Calculations on N3 Ta1 W2 (space group P-6m2) with WC yield a near-Fermi-level density of states (DOS, window half-width ≈ 0.2 eV) of 0.450 states/eV per atom. With DFT (PBE), we obtain for rocksalt CdTe (space group Fm-3m) a near-Fermi-level density of states (DOS, window half-width ≈ 0.2 eV) of 0.441 states/eV per atom, a ⟨vF⟩ of 5.387 10⁵ m/s, an isotropic shear modulus μ (Hill approximation) of 18.83 GPa, a Young's modulus E in the Hill approximation of 49.89 GPa, a second-order elastic constant C11 of 82.66 GPa and a second-order elastic constant C12 of 29.86 GPa. Experimentally, CdTe (F-43m) has a shear modulus of 14 GPa (polycrystal, 298 K). Experimentally, CdTe (zincblende, F-43m) has a Young's modulus of 37 GPa. With DFT (PBE), we obtain for Nb a near-Fermi-level density of states (DOS, window half-width ≈ 0.2 eV) of 1.536 states/eV per atom, a ⟨vF⟩ of 5.531 10⁵ m/s, an isotropic shear modulus μ (Hill approximation) of 26.40 GPa, a Young's modulus E in the Hill approximation of 75.32 GPa, a second-order elastic constant C11 of 243.1 GPa and a second-order elastic constant C12 of 134.2 GPa. Experiment gives it a shear modulus of 38 GPa (bcc), a Young's modulus of 104 GPa (bcc, polycrystal, 298 K, commercial purity), a C11 of 246 GPa (single crystal, 300 K) and a C12 of 135 GPa (bcc). Calculations on O1 Rb1 (space group Fm-3m) with DFT (LDA) yield a near-Fermi-level density of states (DOS, window half-width ≈ 0.2 eV) of 2.808 states/eV per atom, a ⟨vF⟩ of 1.813 10⁵ m/s and a ΔE relative to P-62m of 639.1 meV/atom. With WC, we obtain for B2 Nb1 Ta1 (space group R-3m) a near-Fermi-level density of states (DOS, window half-width ≈ 0.2 eV) of 0.202 states/eV per atom and a ⟨vF⟩ of 5.952 10⁵ m/s. With PBE+D3(BJ), we obtain for In1 Sb1 Se4 (space group Cmmm) a near-Fermi-level density of states (DOS, window half-width ≈ 0.2 eV) of 0.529 states/eV per atom. Calculations on N1 Ta1 V1 (space group P3m1) with DFT (r2SCAN) yield a near-Fermi-level density of states (DOS, window half-width ≈ 0.2 eV) of 0.484 states/eV per atom and a ⟨vF⟩ of 4.683 10⁵ m/s. Calculations on C3 Tl4 (space group R-3m) with DFT (r2SCAN) yield a near-Fermi-level density of states (DOS, window half-width ≈ 0.2 eV) of 0.160 states/eV per atom. With DFT (PBEsol), we obtain for Co2PdNi2 (space group R-3m) a near-Fermi-level density of states (DOS, window half-width ≈ 0.2 eV) of 1.218 states/eV per atom, a near-EF spin polarization of -73.02 % and a maximum local spin moment of 1.861 μ_B. Calculations on SrTaNb2O6 (space group Amm2) (+1.6% uniaxial strain along [001], other dimensions held) with DFT (LDA) yield a near-Fermi-level density of states (DOS, window half-width ≈ 0.2 eV) of 0.303 states/eV per atom and a uniaxial stress (tension positive) of 5.434 GPa. With DFT (PBE), we obtain for CsCl-type RuAl a near-Fermi-level density of states (DOS, window half-width ≈ 0.2 eV) of 0.813 states/eV per atom, a ⟨vF⟩ of 5.455 10⁵ m/s, an isotropic shear modulus μ (Hill approximation) of 106.7 GPa, a Young's modulus E in the Hill approximation of 272.9 GPa, a second-order elastic constant C11 of 316.6 GPa and a second-order elastic constant C12 of 149.8 GPa. As measured, RuAl (Pm-3m) has a shear modulus of 106 GPa (polycrystal, experimental column of Table 8) and a Young's modulus of 267 GPa (B2). Calculations on InS (space group P63/mmc) (started as wurtzite) with PBE+D3(BJ) yield a near-Fermi-level density of states (DOS, window half-width ≈ 0.2 eV) of 0.486 states/eV per atom, a ⟨vF⟩ of 5.690 10⁵ m/s and a ΔE relative to P63/mmc of 188.7 meV/atom.